As measured, BaSi2O2N2 (Pbcn) has a volume of 13.27 Å³/atom (diffraction). At the r2SCAN+rVV10 level, BaSi2O2N2 (Pbcn) shows a volume per atom of 13.1 A^3/atom.
At the RPA, on RPBE's structures level, the (101) facet of tetragonal Ti4CO (I41md) shows a CO adsorption energy E_ads calculated within the random-phase approximation (RPA) of -3.45 eV.
At the DFT-r2SCAN level, the (110) surface of Ba2HfS4 (I4/mmm) shows a surface energy per unit area of 0.52 J/m².
At the DFT-r2SCAN level, monoclinic Tl4GeS4 (Cc) shows a compression modulus of 17 GPa.
At the an estimate of Ce³⁺'s light (PBEsol ΔSCF and a learned potential's force constants) level, CaCO3 (P-1) shows an estimated Ce³⁺ Stokes shift of 0.33 eV and a predicted full width at half maximum of each of the two Ce³⁺ emission sub-bands at 300 K of 240 meV.
At the DFT-r2SCAN level, a hydrogen interstitial defect (H_{i}) in orthorhombic Co2Si shows a binding energy of a single interstitial H atom of -0.58 eV, a relaxation volume of one H interstitial of 2.3 Å³, a net spin moment change of the simulation cell after inserting one hydrogen atom of -0.36 Bohr magnetons and a drop in the cell's total magnetization with one H atom added of 0.36 Bohr magnetons.
According to DFT-r2SCAN, a hydrogen interstitial defect (H_{i}) in rhombohedral Al4Hf2C5 (R-3m) has a binding energy of a single interstitial H atom of 0.15 eV, a relaxation volume of one H interstitial of 1.3 Å³ and a net spin moment change of the simulation cell after inserting one hydrogen atom of 0.00 Bohr magnetons.
Measurements on CrSi (P213) find a volume of 12.33 Å³/atom (diffraction). According to DFT-PBEsol, CrSi (P213) has a volume per atom of 11.8 A^3/atom.
According to r2SCAN+rVV10, hexagonal Al5Ca3Sr4 (P63/mmc) has a net magnetization of 0.00 Bohr magnetons per atom.
At the DFT-r2SCAN level, Co3Si (P63/mmc) shows a formation energy of the most stable exchange antisite pair of 0.07 eV.
According to r2SCAN+rVV10, CoTaO4 (C2/m) (no spin) has a volume per atom of 11.6 A^3/atom.
According to DFT-r2SCAN, rhombohedral Ni12GdB6 (R-3m) (remark: the magnetic order is undecided) has a net magnetization of 0.00 Bohr magnetons per atom.
According to DFT-HSE06, orthorhombic CdMg3O4 (Pmn21) has a calculated band gap Eg of 3.73 eV.
According to an optimally tuned hybrid (PBE-based), trigonal In2Cd3S6 (P3m1) has a tuned fraction of short-range exact exchange of 27.8 % and a ⟨r²⟩ − ⟨r⟩² of the Wannier function used for tuning of 2.01 Å².
According to r2SCAN+rVV10, the (10-13) facet of hexagonal MoZnN2 (P63mc) has a surface energy per unit area of 2.53 J/m².
According to DFT-r2SCAN, stannite ZnCu2SiTe4 (I-42m) has an optical dielectric constant calculated with r2SCAN of 11.20.
At the DFT-HSE06 level, cubic LiBC4N4 (P-43m) shows a calculated minimum direct energy gap of 8.12 eV.
At the r2SCAN+D4 level, GaSiSe (R-3m) shows a calculated band gap Eg of 1.20 eV.
At the DFT-r2SCAN level, ZrVMo (Imma) shows a volume per atom of 17.4 A^3/atom.
At the a hydrogen-like model (on r2SCAN+rVV10's band mass) level, a lithium substitutional on zinc (Li_{Zn}) in monoclinic Zn2Cd2TeSe3 (C2) (remark: a hydrogen-like estimate) shows a defect acceptor level above the valence band edge of 0.05 eV and a deepest defect energy level (above the VBM or below the CBM, whichever is closer) of 0.05 eV.
According to DFT-r2SCAN, Ta2TeS3 (Imm2) has a volume per atom of 23.0 A^3/atom.
According to optB86b-vdW, tetragonal Hf3Te2 (I4/mmm) has an E_form of -0.61 eV atom⁻¹.
At the an optimally tuned hybrid with spin-orbit coupling level, β-V2Zn2O7 shows a calculated band gap Eg of 3.91 eV.
According to DFT-r2SCAN, cubic NiTc3 (Pm-3m) has a compression modulus of 305 GPa.
At the r2SCAN+rVV10 level, Bi3InTe4 (Pm) shows a theoretical density of 7.67 g/cm³, an energy above the lowest-energy combination of other phases of 29 meV atom⁻¹, a cohesive energy of the solid of 2.79 eV atom⁻¹ and a DOS at EF of 0.15 per eV per atom.
According to r2SCAN+rVV10, CaVO2 (R-3m) has an E_form of -2.79 eV atom⁻¹.
According to r2SCAN+rVV10, the (01-12) facet of rhombohedral CdCN2 (R-3m) (atoms: as cut) has a semi-local DFT ionization potential (IP) of 5.13 eV and an electron affinity at the semilocal level of 2.36 eV.
According to r2SCANh, monoclinic Sn12BeBa7O32 (Cm) has a calculated band gap with SOC of 3.39 eV, a theoretical density of 5.82 g/cm³ and an energy above the lowest-energy combination of other phases of 85 meV atom⁻¹.
According to r2SCAN+rVV10, the (100) surface of CuGaSnS4 (I-4) (remark: a learned potential puts a cut that couldn't be used 0.06 J/m² lower) has an electron affinity at the semilocal level of 4.58 eV and a semi-local DFT ionization potential (IP) of 6.07 eV.
At the DFT-r2SCAN level, tetragonal Zr2ScSb (I-4) shows a volume per atom of 23.3 A^3/atom.
According to r2SCAN+rVV10, cubic TiRu2Ge (Fm-3m) has an E_form of -0.78 eV atom⁻¹.
According to r2SCAN+rVV10, Sr3SnO5 (I4/mcm) has a volume per atom of 15.7 A^3/atom.